Calculated properties

formula	space group	system	method	mean atomic volume [Å3/atom]	measured
orthorhombic RhIr3O8 (rhodium iridium oxide)	Cmmm, no. 65	(001) in-plane biaxial strain of +1%	LDA	10.5	-
Pr2VFeO6	P21/c	-	PBE+U	12.4	-
SiGe	Cm	-	PBE	22.1	-
tetragonal Ba2MgCl4I2	I4/mmm, no. 139	-	PET-MAD-S 1.6 (machine-learned potential)	37.1	-
cubic Mg4SnSiO8	F-43m, no. 216	-	LDA	10.2	-
ilmenite-type ZnSnO3	R-3, no. 148	-	PBE+rVV10L	11.8	-
GeSi5N8	Pm	-1.5% uniaxial strain along [001]	GFN1-xTB (tight binding)	11.5	-
hexagonal Si3As3N	P63/m, no. 176	(0001) in-plane biaxial strain of +3%	r2SCAN	21.1	-
rock-salt PbTe	Fm-3m	-	PET-OMat-S (machine-learned potential)	35.5	volume = 29.18 Å³/atom (diffraction)
tetragonal SrMgTi2O6 (strontium magnesium titanium oxide)	I-42m, no. 121	-	PBEsol	10.9	-
orthorhombic LaYHf2O7 (lanthanum yttrium hafnium oxide)	Imma, no. 74	(100) in-plane biaxial strain of +1%	SevenNet-l3i5 (machine-learned potential)	14.0	-
cubic Be4TeO7	F-43m, no. 216	at 12 GPa	PBEsol	8.7	Be4TeO7 (F-43m) at ambient pressure: volume = 9.06 Å³/atom (diffraction)